Simulation summary

formula	space group	system	lab value	theory	remark	result
inverse Heusler Mn2CoGe	F-43m	-	-	DFT-PBEsol	doubtful	orbital moment of the most magnetic element 0.018 Bohr magnetons
Ti₃SnO₈	P2	-	-	PET-OMat-S (machine-learned potential)	-	average volume per atom 11.0 A^3/atom
HfMoSe₄	Cm	-	-	r2SCAN+D3(BJ)	-	calculated density 7.330 g cm⁻³; nearest-neighbor distance averaged over all atoms 2.574 Å; a 12.90 Å; lattice constant b 3.452 Å; unit-cell parameter c 6.090 Å; ∠(a, c) of the conventional cell 99.60 deg
NaBaOH	P4/nmm	-	-	DFT-HSE06	-	computed lowest direct bandgap 3.243 eV
TaW₇	C2/m	-0.8% axial strain in the [100] direction	-	EAM (force field)	-	average volume per atom 16.0 A^3/atom
SnReS₄	C2/m	under 4 GPa	-	r2SCAN+rVV10	doubtful	maximum site-projected spin moment 0.538 Bohr magnetons
2H-CuAlO2	P63/mmc	+1% biaxial strain in the (10-10) plane	-	SCAN+rVV10	-	conduction-band effective mass 0.69 mₑ
C6H8Tl2O4	P-1	-	-	rVV10	without LO-TO splitting	highest-frequency Γ mode without LO–TO splitting 3178 1/cm
B6As5Sb	Cm	+2% biaxial strain in the (001) plane	-	SCAN+rVV10	-	conduction-band effective mass 0.29 mₑ
CsKZnPb	Ama2	-	-	DFT-HSE06	-	average volume per atom 42.3 A^3/atom
AgCu4CoSn2	Pmm2	-1% biaxial strain in the (010) plane	-	DFT-r2SCAN	-	net magnetic moment μ 0.23 μ_B/atom
alpha-PbO	-	-	volume = 19.68 Å³/atom (77 K, diffraction)	r2SCAN+rVV10	-	average volume per atom 19.8 A^3/atom
Sn4HgSeTe4	I4mm	+4.5% shear strain between [110] and [001]	-	SevenNet-l3i5 (machine-learned potential)	-	total energy per atom referenced to zero strain 0.051 meV/atom; shear stress 0.326 GPa
Sr₂RuFeO₆	C2/m	-	-	HSE12	-	maximum site-projected spin moment 4.112 Bohr magnetons
LaAlWO₆	P312	-	-	PET-OMat-S (machine-learned potential)	-	bulk modulus B_0 139 GPa
Cs₂PbCrCl₆	Fm-3m	without spin polarization	-	rMS-RPBEl	-	DOS within ~0.4 eV of E_F 0.825 states/eV per atom